Simulation summary

PIN [Amm2]
functional: SevenNet-0 (machine-learned potential)
volume per atom: 15.3 Å³ per atom

Sn2SiGe3 [Imm2], (001) biaxial strain, ε = +0.5%
functional: LDA
volume per atom: 25.1 Å³ per atom

InGaAl2N4 [P-42m]
functional: PBEsol
volume per atom: 11.8 Å³ per atom

zinc-blende gallium(III) nitride [F-43m], at p = 3 GPa
functional: GFN1-xTB (tight binding)
volume per atom: 12.5 Å³ per atom
experiment: GaN (P63mc) at ambient pressure: volume = 11.52 Å³/atom (diffraction)

Al5GaN4As2 [P31m]
functional: BLYP
volume per atom: 15.1 Å³ per atom

ordered In0.5Ga0.5N [Ima2]
functional: PBE
volume per atom: 13.9 Å³ per atom

CdI2-type tin(IV) selenide
functional: SevenNet-0+D3(BJ) (machine-learned potential)
volume per atom: 24.9 Å³ per atom
experiment: volume = 25.64 Å³/atom (diffraction)

lead hafnium niobium oxide Pb2HfNbO6 [P4mm], at p = 10 GPa
functional: PBE
volume per atom: 13.3 Å³ per atom